Simulation summary

Calculations on A15 V3Sn with HSEsol yield a calculated E_gap of 0.1 eV. In experiments on it, the band gap is 0 eV (A15, a metal, no gap). With r²SCANh, we obtain for Hg2SO4 (space group P2/c) a calculated E_gap of 3.1 eV. Calculations on wurtzite-derived Zn2PN3 (on the r2SCAN structure) with r²SCAN0 yield a calculated E_gap of 5.2 eV. When it is measured, the band gap is 3.8 eV (powder, 295 K, diffuse reflectance). Calculations on InSb2Se4Br (space group C2/m) (on the r2SCAN+rVV10 structure) with hybrid DFT (HSE06) yield a calculated E_gap of 1.6 eV. In the lab, it shows a band gap of 1.35 eV (UV-vis diffuse reflectance). With r²SCANh, we obtain for rock salt BaTe (space group Fm-3m) (on the r2SCAN+rVV10 structure) a calculated E_gap of 2.4 eV. With CAM-B3LYP, we obtain for CsCl-type CsBr (space group Pm-3m) (on the r2SCAN+rVV10 structure) a calculated E_gap of 8.6 eV. Experiment gives it a band gap of 7.3 eV. Calculations on orthorhombic CaSiN2 (on the r2SCAN structure) with HSE06 with spin-orbit coupling yield a calculated E_gap of 4.8 eV. In the lab, it shows an optical gap of 4.16 eV (orthorhombic, powder, diffuse reflection spectrum). Calculations on CdO (space group Fm-3m) with vdW-DF2 yield a calculated E_gap of 0.0 eV. Measurements on it find an optical gap of 2.1 eV (mostly optical values, may exceed electronic gap).